Formula	Space group	Case	Theory	Remark	Result	experiment
Hf3Ta2WN6	P3m1, trigonal	-	PBEsol+SOC	-	calculated band gap 0.00 eV	-
RuCu3Al3	R3m, rhombohedral	ε_[11-20] = -1%, uniaxial	PET-MAD-S 1.6 (machine-learned potential)	-	E_strain 0.524 meV per atom; longitudinal stress in uniaxial tension (+) or compression (−) -1.286 GPa	-
C2H2N4O12	P21/c, monoclinic	-1.2% equibiaxial strain in (010)	DD-RSH-CAM	-	calculated band gap 9.34 eV	-
Au4MnSe4	I-42m, tetragonal	-	PBEsol	-	magnetic moment 0.41 μB per atom	-
Sc3AlO	Pm-3m, cubic	-	r²SCAN	-	heat of formation -1.59 eV atom⁻¹	-
epsilon-Cu3Sn	Pmmn	-	PBEsol	-	volume per atom 13.9 Å³ per atom	volume 14.05 Å³/atom (diffraction)
CoPd4In	Cmmm, orthorhombic	-	vdW-DF-cx	doubtful: it includes the strain energy of another functional's geometry	heat of formation -0.13 eV atom⁻¹	-
Nb	Fd-3m, cubic	-	ADP (force field)	-	incompressibility 163 GPa	Nb (Im-3m): bulk modulus 170 GPa
RbTaH6	Pmmm, orthorhombic	at 2.5 GPa	r²SCAN+D3(BJ)-ATM	-	volume per atom 10.9 Å³ per atom	-
Ta2W3Ni	C2, monoclinic	at 8 GPa	PBEsol+DMFT	-	maximum PM-phase persistent d-shell moment 0.081 Bohr magnetons; highest instantaneous on-site magnetic moment of the d electrons 1.061 Bohr magnetons; ratio of the quasiparticle effective mass to the band mass 1.076	-
K4InBrCl4	Cm, monoclinic	+2.4% biaxial strain parallel to (001), zero out-of-plane strain	PBEsol	-	harmonic average of the effective mass of holes over crystal directions 0.997 m₀; E_strain 3.652 meV per atom; average in-plane normal stress (+ tensile, − compressive) 0.955 GPa	-
SrRh2SiGe	Cm, monoclinic	-	WC	-	DOS within ~0.4 eV of EF 0.359 states/eV per atom	-